Simulation summary

When interstitial H in BaNb2O4 (Pbcm) is calculated with r2SCAN, against HSE06's band edges, the defect formation energy of interstitial hydrogen in the +1 charge state for EF at the top of the valence band is 1.66 eV.
We ran r2SCAN meta-GGA on the (10-11) face of trigonal Fe2Cr (P-3m1) and found that its work function φ is 4.06 eV.
We ran r2SCAN+U on MnUO4 (Imma) and found that its largest local moment is 4.12 μ_B, its μ_0M_s is 0.74 T and its energy of the lowest non-ferromagnetic order relative to the ferromagnetic state is 6 meV per magnetic atom.
We ran band alignment (HSE06, as a correction to r2SCAN+rVV10) on the (0 1 0) face of orthorhombic ZnMg3Te4 (Pmn21) and found that its HER driving force of conduction-band electrons at pH 7 from HSE06 is 0.78 eV, its HSE06 driving force for water oxidation at pH 7 is 1.03 eV and its HSE06 limiting driving force for water splitting at pH 7 on the most stable surface is 0.78 eV.
In the lab, La2TeO6 (P212121) shows a band gap of 4.3 eV (powder, diffuse reflectance). When La2TeO6 (P212121) is calculated with HSE06 hybrid DFT, the theoretical band gap is 5.01 eV.
When monoclinic TaScO4 (P21/c) is calculated with HSE06 hybrid DFT, the theoretical band gap is 4.21 eV.
We ran HSE06 hybrid DFT on rhombohedral Mo2Nb3NaO14 (R32) and found that its magnetization M is 0.00 μB/atom.
We ran r2SCAN+rVV10 on the (3 2 0) face of orthorhombic BeCdTe2 (Pna21) and found that its surface formation energy is 0.41 J/m².
We ran HSE06 hybrid DFT on monoclinic ZrPtBa3S6 (Cc) and found that its theoretical band gap is 2.57 eV.
When the (10-10) face of hexagonal Al9Co2Ac (P6/mmm) (spin-unpolarized) is calculated with r2SCAN meta-GGA, the work function φ is 3.74 eV.
We ran r2SCAN meta-GGA on the (3 1 0) face of cubic GaLa3O (Pm-3m) and found that its work function φ is 2.76 eV.
We ran r2SCAN+rVV10, averaged at 300 K on monoclinic GeSi2O6 (C2) and found that its avg. mh* is 6.03 mₑ.
When SnSe (Pnma) is measured, the smallest direct gap is 1.07 eV (orthorhombic (GeS-type, Pnma), single crystal, 20 K, photoreflectance) and the band gap is 0.9 eV (orthorhombic GeS type). We ran HSE06 hybrid DFT on alpha-SnSe (Pnma) and found that its theoretical minimum direct energy gap is 1.08 eV and its theoretical band gap with SOC is 0.90 eV.
When tetragonal ThNiN2 (P4/mmm) is calculated with r2SCAN meta-GGA, the modulus of rigidity is 116 GPa and the Young's modulus E is 295 GPa.
When rhombohedral Sn2Cs2O3 (R-3m) is calculated with the study of doping limits (r2SCAN, against HSE06's band edges), the p-type Fermi-level pinning energy above the valence-band maximum is -0.75 eV and the depth of the n-type pinning level below the bottom of the conduction band is -0.09 eV.
When monoclinic Cs3C14 (C2/m) is calculated with r2SCAN+rVV10, the mass density is 4.27 g cm⁻³, the cohesive energy per atom is 6.53 eV per atom and the D(EF) is 0.237 per eV per atom.